Compound  Space group  Theory  Result  measured
Ru3Sn7  Im-3m  HSE06  unit-cell parameter a 9.342 angstrom  a = 9.351 Å (Ir3Sn7 type (D8f))
RbFeMo2O8 (rubidium iron molybdenum oxide)  P-3m1, No. 164  BLYP  Fe spin moment 3.79 Bohr magnetons  RbFeMo2O8 (P-3): ordered moment 3.9 μB (for Fe, 2 K, neutron diffraction)